DFT results

At the rVV10 level, Hf2SnPtSe8 (P2/m, #10) (+1.2% uniaxial strain along [100]) (remark: without LO-TO splitting) shows a highest Γ-point phonon frequency of 216 cm-1.
According to HSE06, scheelite-type lutetium orthovanadate (I41/a, #88) has a lattice parameter a of 4.970 angstrom, a unit-cell edge length c of 11.05 angstrom, a mass density of 7.054 g/cm3, an average nearest-neighbor distance ⟨d_NN⟩ of 1.810 angstrom and a Lu–neighbour distance averaged over the 8 closest atoms of 2.333 angstrom. As measured, LuVO4 (zircon type, I41/amd) has a density of 6.23 g/cm³.
At the PBEsol level, RbLiHgTe (F-43m, #216) shows a V/N of 30.4 Å^3/atom.
At the r2SCAN level, SrCaZn2Cl8 (I-4, #82) (+5.4% shear strain between [001] and [110]) shows a lowest optical phonon frequency at Γ (imaginary shown as negative) of 61.50 cm-1, an average ε_∞ of 3.073 and a static refractive index n(0) averaged over directions of 1.753.
At the r²SCAN+D3(BJ)-ATM level, MgCdHg2Te4 (Pm, #6) shows an E_f of -0.47 eV per atom.
At the optB88-vdW level, Ta3MoW4 (P4/mmm, #123) (remark: doubtful: it includes the strain energy of another functional's geometry) shows an E_f of -0.10 eV per atom.
At the SOGGA level, BeHg3S4 (P-43m, #215) shows a m_e* of 0.09 m0.
At the HSE06 level, Hf2PbN (P63/mmc) shows an E_f of -0.90 eV per atom.
At the v2-sregTM level, cubic perovskite BaMoO3 (Pm-3m) (+1.2% biaxial strain in the (001) plane) shows a density of electronic states g(E) within roughly 0.2 eV on either side of the Fermi level of 0.401 states/eV per atom.
According to SevenNet-l3i5 (machine-learned potential), Ba2AgGa (R3m, #160) has an E_f of -0.31 eV per atom.
According to PBEsol, HfZrZn2 (P4/mmm) has an E_f of -0.26 eV per atom.
At the PBEsol level, Ba2HfSe4 (I4/mmm, #139) (+1.5% biaxial strain in the (001) plane) shows a total energy per atom referenced to zero strain of 4.426 meV atom⁻¹ and a mean in-plane stress σ_∥ (positive = tensile) of 1.643 GPa.
At the r2SCAN level, PdSn2 (Fm-3m, #225) (-3% uniaxial strain along [001]) shows a lowest optical phonon frequency at Γ (imaginary shown as negative) of 121.5 cm-1.
According to LDA, Lu4S4TeSe (C2/m) (remark: doubtful) has a harmonic mean of the directional hole effective masses of 0.595 m0.
At the HSE06 level, Cs2SeI4 (I4/mmm, #139) (-2.4% biaxial strain in the (001) plane) shows a lowest optical phonon frequency at Γ (imaginary shown as negative) of 17.15 cm-1.
At the PBEsol level, SrHfCuAs2 (I-4m2, #119) shows a V/N of 21.6 Å^3/atom.
According to PBEsol, Rb4NbO4 (C2/m, #12) has a theoretical energy gap of 0.00 eV.
According to Vashishta (force field), silicon carbide (P3m1, #156) (+3% uniaxial strain along [11-20], other dimensions held) has a lowest optical phonon frequency at Γ (imaginary shown as negative) of 150.0 cm-1.
At the r2SCAN level, YLuNi2Sb2 (P-4m2) (1 + 1 superlattice) (remark: doubtful) shows a m_e* of 0.70 m0.
According to r2SCAN, Pb2MgSnSe4 (P2/m, #10) (+1.5% uniaxial strain along [010]) has a lattice parameter a of 7.282 angstrom, a unit-cell parameter b of 4.280 angstrom, a unit-cell edge length c of 7.331 angstrom, a mass density of 6.734 g/cm3, an average nearest-neighbor distance ⟨d_NN⟩ of 2.918 angstrom and a shortest Se–neighbor distance in the first coordination shell of 2.825 angstrom.
At the HSE06 level, Sn2F3Cl (Cmcm, #63) shows a theoretical energy gap of 3.86 eV.
According to r2SCAN, mercury selenide (P3221, #154) (-0.75% uniaxial strain along [1-100]) (remark: without LO-TO splitting) has a highest Γ-point phonon frequency of 227 cm-1. When unstrained HgSe (F-43m) is measured, the highest zone-centre phonon is 132 cm⁻¹ (far-infrared reflectivity).
At the HSE06 level, CsHgInCl6 (P312) shows a theoretical min. direct gap of 4.213 eV.
According to LDA, NaK3Br4 (Cmmm, #65) has a V/N of 30.8 Å^3/atom.
At the PBEsol level, Y3Si2N3O4 (I-4m2, #119) shows a lowest optical phonon frequency at Γ (imaginary shown as negative) of 108.6 cm-1.
At the PBEsol level, LaSc2NC2 (P-3m1) (remark: without LO-TO splitting) shows a highest Γ-point phonon frequency of 493 cm-1.
At the r2SCAN level, La3Zn2Ga (P4/mmm, #123) (-0.75% biaxial strain in the (100) plane) shows a lowest optical phonon frequency at Γ (imaginary shown as negative) of 59.19 cm-1.
At the PBEsol level, Cd2ZnTe3 (P3m1, #156) (+1% biaxial strain in the (0001) plane, other dimensions held) shows a theoretical min. direct gap of 0.626 eV.
At the PBEsol level, Ca2IrNiO6 (I4/m, #87) shows a theoretical energy gap of 0.00 eV.
According to PBEsol, Hf2Mo3Cr (R-3m, #166) has a density of electronic states g(E) within roughly 0.4 eV on either side of the Fermi level of 0.633 states/eV per atom.
According to r2SCAN, W2MoS5Se (Cm) (remark: doubtful: it includes the strain energy of another functional's geometry) has an E_f of -0.90 eV per atom.
At the r2SCAN level, MgInGaTe4 (I-4) shows a lowest optical phonon frequency at Γ (imaginary shown as negative) of 55.10 cm-1.